DFT results

| Crystal | Symmetry | lab value | Theory | Result |
|---|---|---|---|---|
| Na<sub>4</sub>ZnP<sub>2</sub> | R-3m, rhombohedral | - | HSE06 | calculated minimum direct energy gap 1.76 eV |
| GeSiS<sub>3</sub> | P2<sub>1</sub>/c, monoclinic | - | HSE06 | calculated minimum direct energy gap 2.89 eV; calculated band gap including spin-orbit coupling 2.88 eV |
| KAgS | Cmcm, orthorhombic | - | r2SCANh | calculated minimum direct energy gap 3.47 eV; calculated band gap including spin-orbit coupling 3.05 eV; calculated density 3.71 g/cm^3; energy above the convex hull of competing phases 11 meV atom⁻¹ |
| ZnAl<sub>2</sub>GeN<sub>4</sub> | Pmn2<sub>1</sub>, orthorhombic | - | HSE06 | calculated minimum direct energy gap 4.42 eV |
| Cs<sub>2</sub>CrTe<sub>2</sub> | Ibam, orthorhombic | - | HSE06 | calculated minimum direct energy gap 0.66 eV |
| Lu<sub>2</sub>CuO<sub>4</sub> | I4/mmm, tetragonal | - | r2SCAN+U | calculated minimum direct energy gap 1.57 eV; calculated band gap including spin-orbit coupling 1.10 eV |
| Lu<sub>2</sub>WO<sub>6</sub> | P2/c, monoclinic | - | r2SCANh | calculated minimum direct energy gap 4.49 eV; calculated band gap including spin-orbit coupling 4.39 eV; calculated density 9.79 g/cm^3; energy above the convex hull of competing phases -49 meV atom⁻¹ |
| LiNbO3-type ZnSnO3 | R3c | band gap = 3.4 eV | HSE06 | calculated minimum direct energy gap 3.20 eV; calculated density 6.87 g/cm^3; energy above the convex hull of competing phases 42 meV atom⁻¹ |
| γ-N | - | N2 (Pa-3): optical gap = 8.5 eV (film, 6 K, VUV absorption) | HSE06 | calculated minimum direct energy gap 9.39 eV |
| PbTi2O6 | C2/m | - | HSE06 | calculated minimum direct energy gap 2.58 eV; calculated band gap including spin-orbit coupling 2.29 eV |
| GeO<sub>2</sub> | P2/m, monoclinic | GeO2 (phase not stated): density = 4.228 g/cm³ (given as specific gravity); GeO2 (rutile, P42/mnm): band gap = 4.68 eV (10 K, optical absorption) | HSE06 | calculated minimum direct energy gap 4.00 eV; calculated density 6.03 g/cm^3; energy above the convex hull of competing phases 36 meV atom⁻¹ |
| CdGa<sub>2</sub>GeAs<sub>4</sub> | P222<sub>1</sub>, orthorhombic | - | HSE06 | calculated minimum direct energy gap 0.49 eV |
| Sr<sub>9</sub>Cd<sub>4</sub>Bi<sub>8</sub>Te | Pbam, orthorhombic | - | HSE06 | calculated minimum direct energy gap 0.20 eV |
| ordered Mg<sub>0.5</sub>Zn<sub>0.5</sub>S | P-4m2, tetragonal | - | HSE06 | calculated minimum direct energy gap 3.76 eV; calculated density 2.99 g/cm^3; energy above the convex hull of competing phases 22 meV atom⁻¹ |
| Mg6GeO8 | Fm-3m | - | HSE06 | calculated minimum direct energy gap 6.18 eV |
| CdAlAsTe | R3m, rhombohedral | - | HSE06 | calculated minimum direct energy gap 1.09 eV; calculated density 5.02 g/cm^3; energy above the convex hull of competing phases 124 meV atom⁻¹ |
| ZnGeTe2 | I-42d | - | r2SCANh | calculated minimum direct energy gap 1.68 eV; calculated band gap including spin-orbit coupling 0.92 eV; calculated density 4.94 g/cm^3; energy above the convex hull of competing phases 223 meV atom⁻¹ |
| ZnBe<sub>2</sub>N<sub>2</sub> | R-3m, rhombohedral | - | HSE06 | calculated minimum direct energy gap 2.88 eV; calculated density 4.17 g/cm^3; energy above the convex hull of competing phases 160 meV atom⁻¹ |
| AgSi<sub>2</sub>P<sub>3</sub> | Imm2, orthorhombic | - | HSE06 | calculated minimum direct energy gap 0.33 eV |
| MgZn<sub>2</sub>As<sub>2</sub> | P-3m1, trigonal | - | HSE06 | calculated minimum direct energy gap 1.56 eV |
| CdSn<sub>3</sub>GeTe<sub>3</sub>Se<sub>2</sub> | P3m1, trigonal | - | r2SCANh | calculated minimum direct energy gap 0.49 eV; calculated band gap including spin-orbit coupling 0.33 eV; calculated density 5.91 g/cm^3; energy above the convex hull of competing phases 54 meV atom⁻¹ |
| Rb4Zn6Ga4SnSb12 | I-43m | - | HSE06 | calculated minimum direct energy gap 1.32 eV |
| Li<sub>2</sub>ZnTiO<sub>4</sub> | Pmn2<sub>1</sub>, orthorhombic | - | r2SCANh | calculated minimum direct energy gap 5.88 eV; calculated density 3.61 g/cm^3; energy above the convex hull of competing phases 30 meV atom⁻¹ |
| PdO<sub>2</sub> | Pnnm, orthorhombic | - | HSE06 | calculated minimum direct energy gap 1.91 eV |
| CuHgZnAlS<sub>4</sub> | I-4, tetragonal | - | HSE06 | calculated minimum direct energy gap 2.15 eV; calculated band gap including spin-orbit coupling 2.15 eV |
| LuCuTe<sub>2</sub> | P3m1, trigonal | - | HSE06 | calculated minimum direct energy gap 2.17 eV |
| In2WN4 | Fd-3m | - | HSE06 | calculated minimum direct energy gap 3.17 eV |
| Cu2CdP8 | P-1 | - | HSE06 | calculated minimum direct energy gap 1.34 eV |
| α-SnS | Pnma | smallest direct gap = 1.39 eV (alpha-SnS, orthorhombic Pnma, single crystal, 27 K, spectroscopic ellipsometry) | HSE06 | calculated minimum direct energy gap 1.48 eV |
| CuSiO3 | Pmma | CuSiO3 (dehydrated dioptase, R-3): band gap = 3.52 eV (powder, 300 K, UV-VIS reflectance) | r2SCAN+U | calculated minimum direct energy gap 2.88 eV |
| GaSbS<sub>4</sub> | I-4, tetragonal | - | HSE06 | calculated minimum direct energy gap 2.85 eV |
| CsZnAuTe2 | Cmme | - | HSE06 | calculated minimum direct energy gap 2.73 eV; calculated band gap including spin-orbit coupling 1.99 eV; calculated density 6.01 g/cm^3; energy above the convex hull of competing phases 15 meV atom⁻¹ |